First-principles data

r²SCAN gives Cu₂Fe₅S₈ (space group P4̄2m) a volume per atom of 19.1 Å^3/atom.
r²SCAN gives disodium hexafluorotitanate (space group P3̄1c) a volume per atom of 13.4 Å^3/atom. Measurements on Na2TiF6 (P-3m1) find a volume of 13.93 Å³/atom (diffraction).
r²SCAN+U predicts that Sr₄NiTaO₈ (space group Cmmm) has a volume per atom of 13.8 Å^3/atom.
r²SCAN+rVV10 predicts that TlMgPS4 (space group I222) has a volume per atom of 25.6 Å^3/atom.
r²SCAN gives Pd₂HgGe (space group Cmcm) a volume per atom of 16.8 Å^3/atom.
r²SCAN predicts that SrBiMn₂O₆ (space group I4mm) has a volume per atom of 11.6 Å^3/atom.
r²SCAN predicts that CoMnS₂ (space group I4̄2d) has a volume per atom of 19.4 Å^3/atom.
rev-vdW-DF2 predicts that TiSBr (space group F-43m) has a volume per atom of 21.6 Å^3/atom.
r²SCAN+U gives KNaCoO₃ (space group Cmcm) a volume per atom of 13.7 Å^3/atom.
r²SCAN gives Cs₂Na₂TeSe (space group P4mm) a volume per atom of 37.1 Å^3/atom.
r²SCAN+U gives RbFeTe₂O₈ (space group C2/m) a volume per atom of 16.8 Å^3/atom.
r²SCAN+rVV10 gives manganous iodide (space group Ibam) a volume per atom of 38.7 Å^3/atom.
r²SCAN+rVV10 gives Rb₂HgTeO₄ (space group P4/mmm) a volume per atom of 19.2 Å^3/atom.
r²SCAN predicts that Li₂CaTa₂O₇ (space group Cmcm) has a volume per atom of 11.5 Å^3/atom.
HSE06 predicts that barium tellurite (space group P2₁/m) has a volume per atom of 18.9 Å^3/atom. In experiments on BaTeO3 (P21/m), the volume is 18.76 Å³/atom (diffraction).
PBE predicts that CsMnO4 (space group I41/amd) has a volume per atom of 20.7 Å^3/atom. Experimentally, CsMnO4 (Pnma) has a volume of 19.32 Å³/atom (diffraction).
r²SCAN gives Zr₂Ga₃ (space group Fdd2) a volume per atom of 17.9 Å^3/atom. In the lab, Zr2Ga3 (Fdd2) shows a volume of 17.85 Å³/atom (diffraction).
r²SCAN gives barium tungsten oxide (space group I4₁/amd) a volume per atom of 19.3 Å^3/atom.
r²SCAN+rVV10 predicts that K₃MnCl₅ (space group P6₃/mcm) has a volume per atom of 25.4 Å^3/atom.
PBE predicts that EuIr2BeSi (space group I4mm) has a volume per atom of 16.7 Å^3/atom.
r²SCAN+U predicts that Cs2FeO(AsO4) (space group C2/m) has a volume per atom of 21.8 Å^3/atom.
r²SCAN+U predicts that MnInO3 (space group Pnma) has a volume per atom of 10.9 Å^3/atom.
r²SCAN predicts that Ca₂CoNbO₆ (space group P2₁/c) has a volume per atom of 11.0 Å^3/atom.
r²SCAN+rVV10 predicts that Cr₃TeBr₄Cl₃ (space group P3m1) has a volume per atom of 25.4 Å^3/atom.
r²SCAN gives Gd₂CuAgGe₂ (space group Pmn2₁) a volume per atom of 20.5 Å^3/atom.
r²SCAN gives RbSrAlF6 (space group F-43m) a volume per atom of 14.0 Å^3/atom.
HSE06 gives cubic antiperovskite Sr₃BiN a volume per atom of 28.4 Å^3/atom.
r²SCAN+rVV10 predicts that BiPd₂O₄ (space group I4₁/a) has a volume per atom of 12.3 Å^3/atom.
PBE gives SrCaSc₂O₅ (space group C2/m) a volume per atom of 13.2 Å^3/atom.
r²SCAN+U predicts that K₂MoF₆ (space group C2/m) has a volume per atom of 18.8 Å^3/atom.
r²SCAN predicts that Ni₆Be₃C (space group Cmmm) has a volume per atom of 9.2 Å^3/atom.
r²SCAN gives LuCo₂B₆ (space group Immm) a volume per atom of 8.6 Å^3/atom.